Computed values

## C<sub>5</sub>FeO<sub>5</sub> in No. 15, 4.5 GPa
rVV10 results
remark: without LO-TO splitting
highest optical phonon frequency at Γ: 2094 1/cm
experiment: C5FeO5 (C2/c) at ambient pressure: highest zone-centre phonon 2116 cm⁻¹ (120 K, Raman spectroscopy)

## TiFe<sub>4</sub>In in No. 216
GGA-PBEsol results
remark: doubtful; without LO-TO splitting
highest optical phonon frequency at Γ: 367 1/cm

## ZrPo in No. 194
WC results
remark: without LO-TO splitting
highest optical phonon frequency at Γ: 175 1/cm

## MgSnPSb in No. 24
PET-OMat-S (machine-learned potential) results
remark: without LO-TO splitting
highest optical phonon frequency at Γ: 309 1/cm

## Ti<sub>3</sub>GaN<sub>2</sub> in No. 194
GGA-PBEsol results
remark: without LO-TO splitting
highest optical phonon frequency at Γ: 589 1/cm

## rock-salt InN in No. 225, biaxially strained by -0.8% in the (001) plane
GGA-PBEsol results
remark: without LO-TO splitting
highest optical phonon frequency at Γ: 305 1/cm
experiment: InN (F-43m): highest zone-centre phonon 457 cm⁻¹ (film, Raman scattering)

## SrTa<sub>7</sub>O<sub>9</sub> in No. 123
HSE results
remark: without LO-TO splitting
highest optical phonon frequency at Γ: 646 1/cm

## BaCaTi2O6 in Pmm2, on the lattice of BaSrTi2O6
GGA-PBEsol results
remark: without LO-TO splitting
highest optical phonon frequency at Γ: 784 1/cm